First-principles data

Q: What does r2SCAN0 give for La3Si2 in P4/mbm, No. 127?
A: The volume per atom is 28.5 Å³/atom.

Task: estimate the PBE0 result for alpha-BIBO (remark: of the electrons alone, at long wavelengths).
Answer: refraction index 1.75 and double refraction 0.155
When it is measured, the refractive index is 1.7806 (at 589 nm, least principal value).

Task: estimate the r2SCAN result for claudetite (As2O3) in P21/c.
Answer: a-axis length 4.579 Å, b 13.158 Å, unit cell dimension c 6.827 Å and ∠(a, c) 127.62 degrees
Experiment gives As2O3 (P21/c) a = 4.546, b = 13.001 Å (X-ray diffraction, on the paper's own axes).

Q: What does BLYP give for orthorhombic heptachromium tricarbide?
A: The spin contribution to the Cr magnetic moment is 0.00 Bohr magnetons.

Task: estimate the revTPSS result for TiOCl in Pmmn (remark: it relaxed far from the starting structure; from a calculation that gave no moduli).
Answer: elastic stiffness constant C11 109 GPa, elastic stiffness constant C12 -9.7 GPa, elastic stiffness constant C13 0.4 GPa, elastic stiffness constant C33 1.0 GPa, elastic stiffness constant C44 -0.1 GPa and elastic stiffness constant C66 34.6 GPa

Q: What does r2SCAN+D4 give for FeV2O4 in Fd-3m, No. 227?
A: The volume per atom is 10.4 Å³/atom.
In the lab, it shows a volume of 10.79 Å³/atom (diffraction).

Task: estimate the HSE06 result for manganomanganic oxide in I41/amd, No. 141 (on the r2SCAN+U structure).
Answer: calculated min. direct gap 2.79 eV

Task: estimate the HSEsol result for gurimite (barium orthovanadate) (remark: the highest of several in any direction).
Answer: ωLO(Γ) 974 cm^-1

Task: estimate the rev-vdW-DF2 result for L12 PdAu3 in Pm-3m.
Answer: formation energy per atom -0.07 eV/atom
Measurements on PdAu3 (alloy, Fm-3m) find a formation enthalpy of -32 kJ/mol (298 K, direct reaction calorimetry).

Q: What does B3LYP give for CsErZnTe3 in Cmcm, No. 63?
A: The a-axis length is 4.500 Å, the b is 17.598 Å and the unit cell dimension c is 11.888 Å.
Measurements on it find a = 4.36, b = 16.706, c = 11.534 Å (153 K, diffraction, on the paper's own axes).

Task: estimate the r2SCAN result for Ag6Mo10O33 in P-1, No. 2 (on the r2SCAN+D4 structure) (remark: of the electrons alone, at long wavelengths).
Answer: refraction index 2.26 and double refraction 0.167

Q: What does MS2 give for 3C-SiC in F-43m?
A: The longitudinal sound speed is 12.4 km/s, the S-wave velocity VS is 7.87 km/s and the TD is 1173 K.
Experiment gives it a longitudinal speed of sound of 11.2 km/s (cubic) and a Debye temperature of 1200 K (3C, quoted as acoustic-phonon Debye temperature, approximate). Experiment gives SiC (phase not stated) a transverse speed of sound of 7.54 km/s (ceramic, armour-grade tile, density 3.152 g/cm3, ultrasonic).

Task: estimate the B3LYP result for tetragonal KN3 in I4/mcm.
Answer: calculated energy band gap 5.78 eV

Q: What does PBE0 give for LiSrAl3N4 in P-1?
A: The calculated min. direct gap is 5.13 eV.

Q: What does MS2 give for chalcopyrite silver indium ditelluride?
A: The volume per atom is 33.1 Å³/atom.
In experiments on it, the volume is 33.02 Å³/atom (diffraction).

Q: What does r2SCAN+rVV10 give for Mn3Sn in P63/mmc, No. 194 (remark: in its own antiferromagnetic order)?
A: The net magnetic moment μ is 0.00 μB/atom.

Task: estimate the RPBE result for PbSiO3 in P2/c.
Answer: formation energy per atom -2.04 eV/atom
In the lab, PbSiO3 (P2/c) shows a formation enthalpy of -273.83 kcal/mol (alamosite).

Q: What does BLYP give for skutterudite rhodium triantimonide?
A: The incompressibility is 72 GPa.
Experiment gives RhSb3 (Im-3) a bulk modulus of 95 GPa (skutterudite, powder, 298 K, Birch fit below 10 GPa, B0' fixed at 6, high-pressure XRD).

Q: What does PBEsol give for Li2MoO3(TeO3) in P21/c, No. 14?
A: The volume per atom is 12.0 Å³/atom.
In experiments on it, the volume is 12.17 Å³/atom (293 K, diffraction).

Q: What does PBE0 give for antifluorite diberyllium boride in Fm-3m, No. 225?
A: The elastic stiffness constant C33 is 244 GPa, the elastic stiffness constant C44 is 130 GPa and the elastic stiffness constant C66 is 130 GPa.

Task: estimate the AM05 result for CsInTe2 in C2/c, No. 15.
Answer: formation energy per atom -0.72 eV/atom

Q: What does r2SCAN+rVV10, corrected for spin-orbit coupling give for chalcopyrite TlCuSe2?
A: The formation energy per atom is -0.27 eV/atom.
In the lab, it shows a formation enthalpy of -97.22 kJ/mol, or -0.2519 eV/atom (298 K, EMF with liquid electrolyte).

Q: What does RPBE give for CsInCl3 in I4/m, No. 87?
A: The formation energy per atom is -1.46 eV/atom.

Task: estimate the revPBE result for chromium tetraphosphide in C2/c, No. 15 (remark: in its own antiferromagnetic order).
Answer: net magnetic moment μ 0.00 μB/atom

Task: estimate the r2SCAN result for DyVO4 in I41/amd.
Answer: elastic stiffness constant C44 49.2 GPa and elastic stiffness constant C66 18.6 GPa
As measured, it has a C66 of 15 GPa.

Q: What does LDA give for rutile zinc(II) fluoride in P42/mnm, No. 136?
A: The volume per atom is 11.0 Å³/atom.
As measured, it has a volume of 11.55 Å³/atom (diffraction).

Q: What does r2SCAN0 give for PbBiO2Cl in Cmcm?
A: The volume per atom is 19.4 Å³/atom.
In the lab, it shows a volume of 19.49 Å³/atom (diffraction).

Q: What does optB86b-vdW give for BeAlSiO4(OH) in P21/c, No. 14?
A: The incompressibility is 147 GPa.
Experimentally, it has a bulk modulus of 159 GPa (euclase, single crystal, isothermal, pressure derivative assumed 4, static compression).

Task: estimate the optB86b-vdW result for defect chalcopyrite cadmium gallium sulfide in I-4, No. 82.
Answer: calculated min. direct gap 2.12 eV
When it is measured, the smallest direct gap is 3.44 eV (direct, optical absorption).

Q: What does B3LYP give for EuCdGeSe4 in Ama2, No. 40 (on the r2SCAN+rVV10 structure)?
A: The calculated energy band gap is 1.71 eV.
As measured, it has a band gap of 2.25 eV.

Task: estimate the r2SCAN0 result for Nb3Se5Cl7 in P21/m, No. 11 (on the r2SCAN+rVV10 structure).
Answer: calculated min. direct gap 2.95 eV
Experimentally, it has a band gap of 1.49 eV (monoclinic, 300 K).

Q: What does vdW-DF3-opt2 give for A15 vanadium-gallium in Pm-3n, No. 223?
A: The spin contribution to the V magnetic moment is 0.00 Bohr magnetons.